Task: estimate the BLYP result for wolframite InTaO4 (P2/c).
Answer: isotropic shear modulus 65.6 GPa, isotropic Young's modulus 173 GPa, isotropic Poisson's ratio 0.317, elastic constant C11 229 GPa, elastic constant C12 123 GPa and elastic constant C13 126 GPa

Q: What does r2SCAN+D3 give for CoSb2O6 (P42/mnm)?
A: The formation energy is -1.55 eV per atom.

Q: What does RPBE give for rock-salt europium(II) oxide?
A: The bulk modulus is 86 GPa.
When it is measured, the bulk modulus is 110 GPa.

Task: estimate the vdW-DF-cx result for CsCl-type LaAg (Pm-3m).
Answer: elastic constant C33 69.3 GPa, elastic constant C44 24.8 GPa and elastic constant C66 24.8 GPa
Experiment gives LaAg (Pm-3m) a C44 of 20.9 GPa (270 K, elastic constant measurement).

Q: What does LDA give for orthorhombic SZO (SrZrO$_{3}$) (Pnma)?
A: The volume is 13.3 Å³ per atom.
Experiment gives SrZrO3 (Pnma) a volume of 13.79 Å³/atom (diffraction).

Q: What does r²SCAN give for β-pyrochlore RbOs$_{2}$O$_{6}$?
A: The cohesive energy is 5.12 eV per atom.

Task: estimate the r²SCAN result for L12 PdCu$_{3}$.
Answer: cohesive energy 4.04 eV per atom

Q: What does revTPSS give for CeIr2 (Fd-3m)?
A: The formation energy is -0.70 eV per atom.

Task: estimate the MS2 result for tetragonal holmium orthophosphate (HoPO$_{4}$) (I4$_{1}$/amd).
Answer: bulk modulus 154 GPa
In the lab, HoPO4 (I41/amd) shows a bulk modulus of 152 GPa (zircon, single crystal, 300 K, high-pressure single-crystal XRD).

Task: estimate the vdW-DF3-opt2 result for Pt2Al3 (P-3m1).
Answer: volume 16.1 Å³ per atom

Q: What does r2SCANh give for CrCl3 (C2/m)?
A: The theoretical band gap is 3.55 eV.
As measured, it has an optical gap of 3.1 eV (monoclinic layered, optical transmission).

Task: estimate the r²SCAN result for KIO4 (I41/a) (on the r2SCAN+D4 structure) (remark: of the electrons alone, at long wavelengths).
Answer: refractive index 1.64 and birefringence 0.0331
When KIO4 (I41/a) is measured, the refractive index is 1.6205 (tetragonal, at 589 nm).

Task: estimate the HSEsol result for tetragonal HgIn$_{2}$Te$_{4}$ (I-42m).
Answer: bulk modulus 29 GPa
In the lab, it shows a bulk modulus of 29.9 GPa (defect stannite, single crystal, 77 K or room temperature, ultrasonic pulse superposition).

Task: estimate the revPBE result for L12 LaPd$_{3}$.
Answer: lattice constant a 4.262 Å
Measurements on LaPd3 (Pm-3m) find a = 4.233 Å (ordered Cu3Au type).

Task: estimate the revPBE result for hexagonal Sc$_{5}$Ga$_{3}$ (P6$_{3}$/mcm).
Answer: volume 21.7 Å³ per atom

Q: What does BLYP give for KYbSiS4 (P21)?
A: The formation energy is -1.29 eV per atom.